DFT results

HISS run on Pt7In (space group Fm-3m) finished: average volume per atom = 15.4 Å^3/atom
MS2 run on δ1-molybdenum mononitride finished: average volume per atom = 10.0 Å^3/atom; vs experiment: MoN (P63mc): volume = 10.01 Å³/atom (diffraction)
PBEsol run on Co4 In3 Y2 (space group P3̄m1) finished: average volume per atom = 17.0 Å^3/atom
MEAM (force field) run on L12 FePt₃, -0.8% uniaxial deformation along [111] (remark: not the ground state) finished: average volume per atom = 14.2 Å^3/atom; vs experiment: unstrained FePt3 (Pm-3m): volume = 14.42 Å³/atom (diffraction)
HSE06 run on Ga2 Hf3 (space group P4/mbm), +2% isotropic strain within the (001) plane finished: average volume per atom = 19.4 Å^3/atom
rev-vdW-DF2 run on S2 Se2 W1 Zr1 (space group P3m1) finished: average volume per atom = 21.4 Å^3/atom
r2SCAN run on C3 Hf1 Nb1 Ta2 (space group R3m) finished: average volume per atom = 12.8 Å^3/atom
CHGNet 0.3.0+D3(BJ) (machine-learned potential) run on chalcopyrite copper indium disulfide, under 3 GPa pressure finished: average volume per atom = 20.0 Å^3/atom; vs experiment: CuInS2 (I-42d) at ambient pressure: volume = 21.22 Å³/atom (diffraction)
r2SCAN run on Mn1 Mo2 (space group I4/mmm) (remark: not the ground state) finished: average volume per atom = 14.9 Å^3/atom
PBEsol run on Co2 Fe3 (space group I4/mmm) finished: average volume per atom = 10.9 Å^3/atom
rVV10 run on C₄H₁₁NO₂S (space group Pmn2₁) finished: average volume per atom = 8.5 Å^3/atom; vs experiment: volume = 8.89 Å³/atom (100 K, diffraction)
PBEsol run on Cd1 Cu1 La3 Si2 Zn2 (space group Amm2) finished: average volume per atom = 21.4 Å^3/atom
MACE-MPA-0 (machine-learned potential) run on Al1 Co1 Ge1 (space group I4̄m2) finished: average volume per atom = 14.8 Å^3/atom
PET-OMat-S (machine-learned potential) run on In2 Ni4 Sb2 Ti3 Zr1 (space group C2) finished: average volume per atom = 18.0 Å^3/atom
HSE06+D3(BJ) run on C₂₂H₁₀Cl₄N₂ (space group P1̄), under 1 GPa pressure finished: average volume per atom = 11.4 Å^3/atom; vs experiment: C22H10Cl4N2 (P-1) at ambient pressure: volume = 12.57 Å³/atom (174 K, diffraction)
PET-MAD-S 1.6+D3(BJ) (machine-learned potential) run on InSH (space group Pm), -1% uniaxial strain along [001] finished: average volume per atom = 21.6 Å^3/atom